Simulation summary

r²SCAN run on β-Ag3VO4 finished: volume = 15.2 Å³ per atom; vs measured: Ag3VO4 (C2/c): volume = 14.55 Å³/atom (153 K, diffraction)